According to DFT (PBEsol), Sr2Cu2HgO2Se2 (I4/mmm) has a formation energy of -1.14 eV/atom.

At the BEEF-vdW level, CoAl3 (P4/mmm) shows a volume of 14.1 Å³/atom.

At the PET-OMat-S (machine-learned potential) level, CZSiS (Cu2ZnSiS4) (Pc) (uniaxial strain ε = +1% along [100]) shows an energy relative to the unstrained cell of 0.718 meV/atom and a uniaxial stress, positive in tension of 1.298 GPa.

According to DFT (PBEsol), Au2Ga2Te3Se (C2) has an elastic Debye temperature of 181.5 K.

At the SG4 level, H2AlI5 (P1) (remark: doubtful) shows a hole mass (harmonic mean over directions) of 3.221 m_e.

At the DFT (PBEsol) level, CdZn2S3 (I-4m2) shows a volume of 21.0 Å³/atom.

According to r2SCAN-L, Ba2LaTaO6 (R-3) (+0.8% uniaxial strain along [1-100]) has a volume of 16.2 Å³/atom.

At the MS0 level, Nb2Ru (P-3m1) (pressure: 8 GPa) shows a volume of 15.7 Å³/atom.

At the rSCAN level, Cd4LaY (F-43m) (remark: doubtful: it includes the strain energy of another functional's geometry) shows a formation energy of -0.36 eV/atom.

According to HSE12s, BaSrSnGe (Amm2) (remark: without LO-TO splitting) has a highest zone-center phonon frequency of 174 cm-1.

According to r2SCAN meta-GGA, AlCu (P6/mmm) (uniaxial strain ε = -1.2% along [1-100]) has a volume of 14.8 Å³/atom. Experiment gives unstrained AlCu (C2/m) a volume of 14.03 Å³/atom (diffraction).

At the r2SCAN meta-GGA level, Ca3Zn2Ga (P4/mmm) (-0.5% biaxial strain in the (100) plane) shows a lowest optical phonon at the zone centre (negative if imaginary) of 85.67 cm⁻¹.

According to WC, CoNi3Cu2Sn2 (Fmmm) (at 6 GPa) has a density of states within about 0.2 eV of the Fermi level of 0.436 states/eV per atom.

At the DFT (PBEsol) level, VAl (Cmmm) shows a formation energy of -0.22 eV/atom.

At the MS2 level, Mg2LaAg (F-43m) shows a formation energy of -0.19 eV/atom.

At the B1WC level, YWN3 (Pm) (+2.4% biaxial strain in the (001) plane, other dimensions held) shows a calculated smallest direct gap of 2.152 eV.

According to r2SCAN meta-GGA, MgZn3Sn4As8 (P1) has a volume of 25.9 Å³/atom.

At the WC level, Sr2Ir2InSi (P4mm) shows a density of states within about 0.2 eV of the Fermi level of 0.491 states/eV per atom.

According to HSE06 hybrid DFT, V3Re (P4/mmm) has a formation energy of -0.34 eV/atom.

According to PET-OMAD-S (machine-learned potential), BaPtCu4 (P-6m2) has a lowest optical phonon at the zone centre (negative if imaginary) of 60.89 cm⁻¹.

According to DFT (PBEsol), ScHfAl (P4/nmm) has a lowest optical phonon at the zone centre (negative if imaginary) of 76.37 cm⁻¹, a resistivity from phonons at 300 K (in the basal plane) of 52.02 μΩ cm, a resistivity from phonons at 300 K (along c) of 82.52 μΩ cm, an electron-phonon coupling constant λ of 0.415 and an electrons' mean free path at 300 K of 3.264 nm.

According to r2SCAN meta-GGA, Sn5Ge2Si3 (R3m) has a formation energy of 0.19 eV/atom.

At the DFT (PBEsol) level, Ge2BiSbSe5 (Cm) (+1% uniaxial strain along [100]) (remark: doubtful: the gap is so narrow that the bands may be crossed or inverted) shows a calculated band gap of 0.05 eV.

At the r2SCAN+rVV10 level, GeAs2Te4 (R-3m) (uniaxial strain ε = -2.4% along [1-100]) shows a lattice constant c of 40.70 Å, a density of 6.326 g/cm³, a mean distance to the nearest neighbour of 2.848 Å, a shortest distance from Te to its first shell of neighbours of 2.799 Å, a longest distance from Te to its first shell of neighbours of 2.991 Å and a mean transverse strain of 0.791 %. In experiments on unstrained GeAs2Te4 (trigonal, R-3m), a = 4.083, c = 40.38 Å and the density is 6.26 g/cm³ (X-ray density).